Calculated properties

Calculations on NbS in Fm-3m with LDA (VWN) yield a density of states within about 0.2 eV of the Fermi level of 0.933 states/eV per atom and a mean Fermi velocity of 6.995 10⁵ m/s.
With WC, we obtain for B1 InN (ε_biax = -1.6% in the (001) plane) a volume of 12.6 Å³ per atom. Experimentally, unstrained InN (P63mc) has a volume of 15.39 Å³/atom (diffraction).
Calculations on Co3Fe5 in Pmm2 with SevenNet-0 (machine-learned potential) (remark: doubtful: it relaxed to a cell whose proportions differ from the given one's by over 8%) yield a volume of 10.4 Å³ per atom.
Calculations on YTiNO2 in I212121 with r2SCAN yield a mean electron effective mass of 0.82 electron masses.